Calculated properties

HgN₂F₂ (C2/m, No. 12) | r²SCAN+rVV10 | main component Vzz of the EFG tensor at N: -11.3 ×10²¹ V/m² | N-site field-gradient asymmetry parameter: 0.01 | absolute value of the nuclear quadrupole coupling constant of nitrogen: 5.58 MHz | highest N NQR frequency: 4.21 MHz | main component Vzz of the EFG tensor at F: -4.86 ×10²¹ V/m² | F-site field-gradient asymmetry parameter: 0.07
Li₈Ce₇Ge₁₀ (Cmmm, No. 65) | r2SCAN | average volume per atom: 20.7 Å3/atom [experiment: volume = 20.79 Å³/atom (200 K, diffraction)]
RbSc₂Br₆ (C2/m, No. 12) | r²SCAN+rVV10 shifted to the HSE06 gap | nb(589 nm): 0.94 | real part of the refractive index at 589 nm with the electric field 8° off the a axis: 1.70 | refractive index at 589 nm nearly normal to the ab plane: 1.83
ScIrB₄ (Pbam, No. 55) | r2SCAN | heat of formation: -0.63 eV per atom
Mg4PdGa3 (P4/mmm) | r2SCAN | heat of formation: -0.28 eV per atom
Cu7ZnAl4 (P-1) | r2SCAN | CIELAB lightness L*: 83 | CIE a*: 0.00 | CIE b*: 2 | C* (CIELAB color): 2
La2AgAlTe5 (Cmc21) | r²SCAN+rVV10 | average net Bader charge per Ag atom: 0.22 e | average net Bader charge per La atom: 1.72 e | average net Bader charge per Al atom: 1.97 e | average net Bader charge per Te atom: -1.13 e
ordered FeGa₀.₅Al₀.₅ (I4/mmm, No. 139) | r2SCAN | heat of formation: -0.11 eV per atom
TlBiSe₂ (R3̄m, No. 166) | HSE06 | calculated E_gap: 0.50 eV
La₂Zn₄GaGe₃ (P4̄m2, No. 115) | r2SCAN | ε2^inter(3 eV): 19 | ε2^inter(5 eV): 7.4
La₂AgSi₂ (P4/mbm, No. 127) | r2SCAN | average net Bader charge per La atom: 1.39 e | average net Bader charge per Ag atom: -0.60 e | average net Bader charge per Si atom: -1.09 e
In₃UBr₇ (P1, No. 1) | r²SCAN+U | hole mass along an axis tilted 21° from [111]: 1.4 mₑ | hole mass along an axis tilted 8° from [111̄]: 3.1 mₑ | hole mass along an axis tilted 13° from [11̄0]: 6.9 mₑ
Ca3Mg3InGa2 (P-62m) | r2SCAN | gallium 4p occupation number per atom: 3.4 | mean energy of the filled gallium 4p states measured from the Fermi level: -1.20 eV
Eu₅Sn₂As₆ (Pbam, No. 55) | r²SCAN+rVV10 | modulus of the Eu atomic spin moment with SO coupling: 6.78 Bohr magnetons | spin contribution to the total magnetic moment with SOC: 34.68 μB per formula unit
Ba₂NiRuGa₆ (R3̄m, No. 166) | r2SCAN | σ_abs/V for a small spherical nanoparticle in water at λ = 400–700 nm: 13 μm²/μm³ | σ_abs/V for a small spherical nanoparticle in water at λ = 700–1350 nm: 5.2 μm²/μm³
CH₂ClF (P2₁, No. 4) | r²SCAN+rVV10 | distance to the convex hull: 229 meV atom⁻¹ | cohesive energy of the solid: 3.61 eV per atom | density: 1.81 g cm⁻³
Ta₂Ru₆C (Fm3̄m, No. 225) | r2SCAN (remark: metallic, and in good metals electrons carry most of the heat) | ratio of bulk modulus to shear modulus: 1.86 | vl: 6.32 km/s | sound velocity vT (shear mode): 3.54 km/s | mean sound speed: 3.94 km/s | characteristic Debye temperature Θ: 492 K | minimum lattice thermal conductivity: 1.3 W/mK
ZrIr (Cmcm) | r2SCAN | plasma frequency: 4.60 eV | Fermi-surface rms average of vF: 4.76 ×10⁵ m/s | product of resistivity and mean free path: 11.7 ×10⁻¹⁶ Ω m² | lowest plasma frequency ωp: 3.36 eV | plasma frequency along the direction where it is highest: 5.61 eV | ρλ along the most favorable axis: 8.34 ×10⁻¹⁶ Ω m²
LiAg2NpSe4 (P2/m) | HSE06 | calculated E_gap: 0.00 eV
CH₇CuN₉ (C2/c, No. 15) | r²SCAN+rVV10 | 11 component of the elastic stiffness tensor in Voigt notation: 38.2 GPa | 12 component of the elastic stiffness tensor in Voigt notation: 21.6 GPa | 13 component of the elastic stiffness tensor in Voigt notation: 36.3 GPa | 22 component of the elastic stiffness tensor in Voigt notation: 48.7 GPa | 23 component of the elastic stiffness tensor in Voigt notation: 24.9 GPa | 33 component of the elastic stiffness tensor in Voigt notation: 75.2 GPa
Ca₂Pt₄Ga₃ (Cmce, No. 64) | r2SCAN | reflectance at 450 nm: 47 % | reflectance at 550 nm: 56 % | reflectance at 633 nm: 60 % | reflectance at 650 nm: 61 %
TlAs4O6Br (P6/mmm) | r²SCAN+rVV10 | average volume per atom: 17.9 Å3/atom
TlHgBr₃ (P2₁/m, No. 11) | r²SCAN+rVV10 | in-plane electron effective mass: 0.54 mₑ | electron density-of-states effective mass: 0.65 mₑ | CB effective density of states at room temperature: 1.3e+19 per cm³ | energy offset of the second conduction band from the first: 0.34 eV | effective mass (holes): 0.98 mₑ | intralayer hole effective mass: 1.0 mₑ
ZrFe₄B₂ (P4₂/mnm, No. 136) | r2SCAN | main component Vzz of the EFG tensor at B: -0.28 ×10²¹ V/m² | B-site field-gradient asymmetry parameter: 0.98 | absolute value of the nuclear quadrupole coupling constant of boron: 0.274 MHz | highest B NQR frequency: 0.157 MHz
La₈AuGa₂ (C2/m, No. 12) | r2SCAN | modulus of elasticity in shear: 13.2 GPa | modulus of elasticity: 35.5 GPa | Poisson ratio: 0.34 | density: 6.99 g cm⁻³ | bulk modulus −V(∂P/∂V): 37.0 GPa | universal elastic anisotropy index: 1.6
Pd₂Cu₂Ag₇ (C2/m, No. 12) | r2SCAN | calculated E_gap: 0.00 eV
Ba2MgCu3As4 (P-4m2) | r2SCAN | (ρλ)_max (worst transport axis): 279 ×10⁻¹⁶ Ω m²
CoInNbS₃ (P2₁/m, No. 11) | r2SCAN | cobalt 3d occupation number per atom: 7.7 | mean energy of the filled cobalt 3d states measured from the Fermi level: -2.43 eV | indium 5s occupation number per atom: 1.7 | mean energy of the filled indium 5s states measured from the Fermi level: -3.80 eV | indium 5p occupation number per atom: 1.0 | niobium 4d occupation number per atom: 4.0
Y₃Tl₅ (Cmcm, No. 63) | r2SCAN | heat of formation: -0.42 eV per atom
K2Pt(NO2)4Cl2 (P21/c) | r2SCAN | m* of holes at 13° from the c-axis: 1.9 mₑ | hole eff. mass (b direction): 4.8 mₑ | hole mass 13° off the bc-plane normal: 10 mₑ
Ca₂SnO₂Se₂ (C2/m, No. 12) | r²SCAN shifted to the HSE06 gap | zero-frequency electronic refractive index: 2.35 | high-frequency dielectric constant: 5.50 | n(589 nm): 2.48 | Δn (long-wavelength limit): 0.270 | optical anisotropy Δn (589 nm): 0.345 | direct absorption edge (α = 1 μm⁻¹): 3.15 eV
RaHfSi₃O₉ (P6̄c2, No. 188) | r2SCAN | hafnium 5d occupation number per atom: 1.7 | VBM-referenced center of mass of the occupied Hf 5d partial DOS: -3.28 eV | silicon 3p occupation number per atom: 0.9 | VBM-referenced center of mass of the occupied Si 3p partial DOS: -4.32 eV | oxygen 2p occupation number per atom: 5.2 | VBM-referenced center of mass of the occupied O 2p partial DOS: -2.53 eV